Computed values

rev-vdW-DF2 predicts that modified-fluorite RuO₂ has an atomic volume of 9.5 Å³/atom. As measured, RuO2 (P42/mnm) has a volume of 10.46 Å³/atom (diffraction).
r²SCAN predicts that rhombohedral ZnFr₄P₂ [R-3m] has an atomic volume of 45.4 Å³/atom.
r²SCAN predicts that cubic PdRu₇ [Im-3m] has an atomic volume of 14.0 Å³/atom.
HSE predicts that Sc3Pd2Ni [P4/mmm] (-2% uniaxial strain along [110]) has an atomic volume of 17.1 Å³/atom.
r²SCAN predicts that rhombohedral In₂SrP₂ [R-3m] has an atomic volume of 26.4 Å³/atom. In the lab, In2SrP2 (P63/mmc) shows a volume of 25.86 Å³/atom (90 K, diffraction).
r²SCAN gives chalcopyrite AlAgS₂ [I-42d] an atomic volume of 21.2 Å³/atom. In experiments on AlAgS2 (I-42d), the volume is 20.80 Å³/atom (diffraction).
PET-MAD-S 1.6 (machine-learned potential) predicts that cubic CdPd₇ [Fm-3m] has an atomic volume of 15.3 Å³/atom.
SevenNet-0 (machine-learned potential) predicts that rhombohedral AuCs₂Cl [R-3m] has an atomic volume of 48.4 Å³/atom.
HSE predicts that monoclinic Pb₂KCsO₃ [C2] has an atomic volume of 25.3 Å³/atom.
HSE predicts that orthorhombic NiFeMn₂ [Pmm2] (at 4 gigapascals) has an atomic volume of 9.9 Å³/atom.
GGA-PBEsol predicts that rhombohedral Zn₄HgS₃Se₂ [R3m] has an atomic volume of 21.5 Å³/atom.
SCAN+rVV10 gives tetragonal B₇N₄Sb₃ [I-4m2] an atomic volume of 11.0 Å³/atom.